First-principles data

CuInTeS (Cc) / HSE06 / volume 25.7 Å^3/atom
Li6NBr3 (P2_1/c) / r2SCAN / volume 17.7 Å^3/atom [experiment: Li6NBr3 (Fm-3m): volume 17.59 Å³/atom (diffraction)]
MnTi3V2(PO4)6 (R3) / r2SCAN+U / volume 12.3 Å^3/atom
SmAgF4 (P-6) / r2SCAN / volume 13.5 Å^3/atom
MnCu7 (Fm-3m) / r2SCAN / volume 11.9 Å^3/atom
1:2 ordered perovskite Ba3MgTa2O9 / r2SCAN / volume 13.7 Å^3/atom [experiment: volume 13.65 Å³/atom (diffraction)]
HfAuGa (P-6m2) / r2SCAN / volume 18.1 Å^3/atom
orthorhombic La2Ti2O7 (Cmc2_1) / r2SCAN / volume 12.7 Å^3/atom [experiment: La2Ti2O7 (P21): volume 12.65 Å³/atom (diffraction)]
LiMnO4 (P2_1/c), NM calculation / r2SCAN+rVV10 / volume 11.6 Å^3/atom [experiment: LiMnO4 (Cmcm): volume 12.27 Å³/atom (diffraction)]
Sc4SnS2 (Cmcm) / r2SCAN / volume 20.5 Å^3/atom
Pb3O4 (Pbam) / r2SCAN+rVV10 / volume 16.5 Å^3/atom [experiment: Pb3O4 (P42/mbc): volume 18.20 Å³/atom (293 K, diffraction)]
rock salt BP / r2SCAN / volume 10.1 Å^3/atom [experiment: BP (F-43m): volume 11.68 Å³/atom (diffraction)]
HfZrN (Pmn2_1) / r2SCAN / volume 15.7 Å^3/atom
MnCoAl2 (Fm-3m), NM calculation / r2SCAN / volume 11.7 Å^3/atom
V2SiO5 (Fddd) / r2SCAN+U / volume 11.2 Å^3/atom
Cr2(PO4)(P2O7) (Cc) / HSE06 / volume 11.9 Å^3/atom
Mn2TiO6 (P-31m) / r2SCAN / volume 9.4 Å^3/atom
ScAlCO (R-3m) / r2SCAN+rVV10 / volume 11.6 Å^3/atom [experiment: volume 11.55 Å³/atom (293 K, diffraction)]
Sr4SbAsO (I4mm) / r2SCAN+rVV10 / volume 28.9 Å^3/atom
LiFeBO3 (C2/c) / r2SCAN+U / volume 10.6 Å^3/atom [experiment: LiFeBO3 (P21/c): volume 9.70 Å³/atom (293 K, diffraction)]
Sr2AsI (R-3m) / r2SCAN+rVV10 / volume 35.4 Å^3/atom
Sc5Te4 (I4/m) / r2SCAN / volume 27.2 Å^3/atom
zinc blende BeS (F-43m) / r2SCAN+rVV10 / volume 14.3 Å^3/atom
La4Ge3 (I-43d) / r2SCAN+rVV10 / volume 29.2 Å^3/atom